First-principles data

Task: estimate the PBEsol result for InGaAs2 [P3m1] (-0.75% biaxial strain in the (11-20) plane).
Answer: average volume per atom 25 Å^3/atom

Task: estimate the PET-OMAD-S (machine-learned potential) result for CdAs₂O₆ (cadmium metaarsenate) [P3̄1m] (biaxially strained by +3% in the (0001) plane).
Answer: average volume per atom 12 Å^3/atom
When unstrained CdAs2O6 (P-31m) is measured, the volume is 10.91 Å³/atom (293 K, diffraction).

Q: What does r2SCAN give for Si₂Sn₂Sr [P3̄m1]?
A: The DOS within ~0.2 eV of E_F is 0.236 states/eV per atom.

Q: What does PET-OMat-S (machine-learned potential) give for AuAg2Sb3 [Amm2] (remark: without LO-TO splitting)?
A: The highest phonon wavenumber at q = 0 (without LO–TO splitting) is 137 1/cm.

Task: estimate the PBEsol result for a nanosheet of SnSe (tin selenide) (remark: doubtful: the cell may not be fully relaxed).
Answer: average two-dimensional elastic modulus E_2D 44.64 N/m

Q: What does LDA give for MoSSe [P6̄m2] (biaxially strained by +0.75% in the (0001) plane)?
A: The strain-induced change in total energy is 1.593 meV/atom and the mean biaxial stress (tension positive) is 1.926 GPa.

Q: What does MACE-MPA-0 (machine-learned potential) give for MnTe (manganese telluride) [Cmcm] (remark: doubtful: it relaxed to a cell whose proportions differ from the given one's by over 8%)?
A: The average volume per atom is 24 Å^3/atom.
In experiments on MnTe (P63/mmc), the volume is 25.25 Å³/atom (diffraction).

Q: What does revTPSS give for luzonite AlAs₄Ga₃?
A: The average volume per atom is 23 Å^3/atom.